{"compound": "Cr1 O3 Y1", "space_group": "R-3c", "method": "r2SCAN", "remark": "not the ground state", "net spin moment [Bohr magnetons per atom]": 0.60}
{"compound": "In2 O6 Sn1 Zn1", "space_group": "R3", "method": "PBEsol", "E_form [eV per atom]": -1.60}
{"compound": "S1 Se1 Si2 Te2", "space_group": "Cm", "method": "PET-OMAD-S+D3(BJ) (machine-learned potential)", "VRH shear modulus G [GPa]": 9.13, "E_VRH [GPa]": 23.46, "maximum phonon frequency at Γ (simulation cell) [cm⁻¹]": 515.3, "formation energy referenced to the Cm phases of Si2SSe3 and Si2STe3 [meV/atom]": 8.313, "Poisson's ratio (Voigt–Reuss–Hill average)": 0.286}
{"compound": "Al1 C2 Nb2 W1", "space_group": "P63mc", "method": "PET-OMAD-S (machine-learned potential)", "E_form [eV per atom]": -0.42}
{"compound": "Rb2MnI4", "space_group": "I4/mmm", "system": "-1.5% biaxial strain in the (001) plane", "method": "M06-SX", "theoretical bandgap energy [eV]": 3.98}
{"compound": "Al2 Ga1 N3", "space_group": "Immm", "system": "under biaxial strain of +0.75% in the (010) plane", "method": "PBEsol+D3", "theoretical bandgap energy [eV]": 2.60, "experiment": "Al2 Ga1 N3 (alloy, P63mc): band gap 4.87 eV (film, optical transmittance and reflectance)"}
{"compound": "SrCu4Sb2", "space_group": "R-3m", "method": "LDA", "E_form [eV per atom]": -0.23}
{"compound": "Mo2 Ru1", "space_group": "Fd-3m", "method": "N12", "E_form [eV per atom]": 0.35}
{"compound": "Au2 Rh1 Zn3", "space_group": "P4/mmm", "method": "r2SCAN+SOC", "electronic density of states near the Fermi level (within about 0.4 eV) [states/eV per atom]": 0.255}
{"compound": "La1 Ni2 Sc1 Sn2", "space_group": "P-3m1", "system": "under 3 GPa pressure", "method": "r2SCAN+SOC", "cell volume per atom [A^3/atom]": 20.3}
{"compound": "La1 Pt1 Te1", "space_group": "P-6m2", "method": "AM05+SOC", "E_form [eV per atom]": -1.11}
{"compound": "TaVPd2", "space_group": "P4mm", "method": "HSE06", "E_form [eV per atom]": -0.37}
{"compound": "N2 Sc2 Ti1", "space_group": "Immm", "method": "PET-OMat-S (machine-learned potential)", "VRH shear modulus G [GPa]": 86.38, "E_VRH [GPa]": 218.2, "Poisson's ratio (Voigt–Reuss–Hill average)": 0.263, "longitudinal acoustic velocity (polycrystalline average) [km/s]": 8.005, "transverse wave speed cT in a polycrystalline solid [km/s]": 4.540, "Debye temperature from elastic wave velocities [K]": 636.9}
{"compound": "In1 Ni3", "space_group": "P63/mmc", "method": "PBEsol+SOC", "electronic density of states near the Fermi level (within about 0.2 eV) [states/eV per atom]": 1.151, "largest on-site spin moment [μ_B]": 0.168, "largest orbital moment magnitude on any atom [μ_B]": 0.014}
{"compound": "Sc2MgO4", "space_group": "R3m", "method": "r2SCAN", "cell volume per atom [A^3/atom]": 12.2}
{"compound": "Ni1 Rh1 Y1", "space_group": "P-6m2", "system": "same cell size and shape as YNiCu", "method": "HISS", "theoretical bandgap energy [eV]": 0.00}
{"compound": "fluorite ThO2", "system": "under 3 GPa pressure", "method": "SCAN", "theoretical bandgap energy [eV]": 4.89, "experiment": "ThO2 (Fm-3m) at ambient pressure: band gap 5.5 eV (approximate)"}
{"compound": "Al1 O1 Zr6", "space_group": "R-3", "method": "r2SCAN", "bulk resistivity at room temperature [uOhm cm]": 106.0}
{"compound": "In2 P2 S2 Se1 Te5", "space_group": "P1", "system": "-0.5% [010] uniaxial strain", "method": "PBEsol", "min. optical phonon freq. at Γ (imag. as negative) [cm⁻¹]": 26.32}
{"compound": "Mg1 Se1 Te4 Zn4", "space_group": "R3m", "system": "under 4 GPa pressure", "method": "PBEsol", "remark": "doubtful", "direction-averaged optical dielectric constant": 8.037, "static refractive index n(0) averaged over directions": 2.835}
{"compound": "Si2 Ta2 Ti1 Zr1", "space_group": "P4mm", "method": "PBEsol", "E_form [eV per atom]": -0.64}
{"compound": "Bi2 Ca3", "space_group": "P-3m1", "method": "PBEsol", "cell volume per atom [A^3/atom]": 33.8}
{"compound": "Hg2 S1 Se1", "space_group": "I-42d", "method": "PET-OMat-S (machine-learned potential)", "remark": "without LO-TO splitting", "highest-frequency Γ mode without LO–TO splitting [cm⁻¹]": 237}
{"compound": "H1 O2 Pb1 V1", "space_group": "P4/mmm", "system": "same cell size and shape as BaVO2H", "method": "SevenNet-l3i5 (machine-learned potential)", "min. optical phonon freq. at Γ (imag. as negative) [cm⁻¹]": -476.3}
{"compound": "C54 TiSi2", "method": "PBEsol", "EPC constant λ": 0.268, "300 K electron mean free path [nm]": 12.51}
{"compound": "Cl3 I1 Pt1", "space_group": "C2/m", "method": "LDA", "me* [mₑ]": 0.50}
{"compound": "Ba2 K1 O5 Sb1", "space_group": "Immm", "method": "r2SCAN", "E_form [eV per atom]": -2.31}
{"compound": "B2 N1 P1", "space_group": "R3m", "system": "under biaxial strain of +1.5% in the (0001) plane", "method": "HISS", "theoretical Eg (direct) [eV]": 2.974, "strain energy Es [meV/atom]": 6.927, "mean in-plane stress σ∥ (positive = tensile) [GPa]": 8.429}
{"compound": "Pd1 Te1 Y2", "space_group": "R3m", "method": "rev-vdW-DF2", "E_form [eV per atom]": -1.10}
{"compound": "CdBe3STe3", "space_group": "R3m", "method": "r2SCAN+rVV10", "E_form [eV per atom]": -0.52}
{"compound": "Au1 Zn3", "space_group": "Pm-3m", "method": "r2SCAN+SOC", "electronic density of states near the Fermi level (within about 0.2 eV) [states/eV per atom]": 0.233}
{"compound": "In1 Pd1", "space_group": "Pm-3m", "system": "under biaxial strain of +2% in the (111) plane", "method": "PBEsol", "electronic density of states near the Fermi level (within about 0.2 eV) [states/eV per atom]": 0.365, "Fermi velocity averaged over the Fermi surface [10⁵ m/s]": 9.683, "strain energy Es [meV/atom]": 8.139, "mean in-plane stress σ∥ (positive = tensile) [GPa]": 4.086}